First-principles data

CoMoZrHf (P4mm), in the unit cell of HfZrMoRh by LDA → magnetic moment 0.03 μB per atom
TiAl3-type Pt3V, uniaxial strain ε = +1.5% along [110] by r2SCAN+SOC → magnetic moment 0.27 μB per atom; vs observed: unstrained Pt3V (I4/mmm): saturation moment per atom 0.025 μB (4.2 K, high-field magnetization to 150 kOe)
AuAgCo2Ca2Ge4 (C222) by PBEsol+SOC (remark: not the ground state) → magnetic moment 0.23 μB per atom
AuCo4Lu (F-43m) by r²SCAN → magnetic moment 1.07 μB per atom
Ni2RhCo3Al2 (Fmmm) by r²SCAN (remark: doubtful: the cell isn't fully relaxed) → magnetic moment 0.79 μB per atom
rock-salt chromium(III) nitride by r²SCAN → magnetic moment 1.47 μB per atom
NiFe (C2/m) by PBEsol+SOC → magnetic moment 1.57 μB per atom; vs observed: NiFe (alloy, Fm-3m): saturation moment per atom 1.64 μB (magnetic induction)
Au2NiIr2 (R-3m) by PBEsol+SOC → magnetic moment 0.03 μB per atom
CrCo2In (I4/mmm) by PBEsol → magnetic moment 0.78 μB per atom; vs observed: CrCo2In (Heusler, Fm-3m): saturation moment per atom 0.275 μB
Ni3In (Pm-3m), +1.2% uniaxial strain along [001] by HSE06 → magnetic moment 0.35 μB per atom
D022 VPd3 (I4/mmm), +1% biaxial strain in the (001) plane by HISS → magnetic moment 0.68 μB per atom
TlRuBa2O6 (Fm-3m) by optB88-vdW (remark: not the ground state) → magnetic moment 0.29 μB per atom
full-Heusler AlFeCo2, -3% isotropic strain within the (001) plane by PBEsol+SOC → magnetic moment 1.23 μB per atom; vs observed: unstrained AlFeCo2 (L2_1, Fm-3m): saturation moment per atom 1.32 μB (4 K)
MnFr2I2Cl4 (I4/mmm), (001) biaxial strain, ε∥ = +1%, ε⊥ = 0 by r2SCAN+rVV10 → magnetic moment 0.33 μB per atom
Ni3Zn (Pm-3m), on the lattice of Ni3Al by r2SCAN+rVV10 → magnetic moment 0.36 μB per atom
L12 Pt3Cr (Pm-3m), -0.75% isotropic strain within the (001) plane by r²SCAN → magnetic moment 0.75 μB per atom; vs observed: Pt3Cr (Pm-3m): net moment 0.63 μB/atom (from the magnetisation, on an annealed alloy)